First-principles data

crystal	symmetry	functional	remark	result	experiment
K$_4$Nb$_6$O$_{17}$	Pna2$_1$	B3LYP	-	ΔH$_f$ -2.9 eV atom⁻¹	-
rocksalt MnO	Fm-3m	GGA-PBEsol	without LO-TO splitting	top zone-centre optical mode 281 1/cm	highest zone-centre phonon = 292 cm⁻¹ (antiferromagnetic, rhombohedrally distorted rocksalt, single crystal, 5 K, far-infrared reflectivity)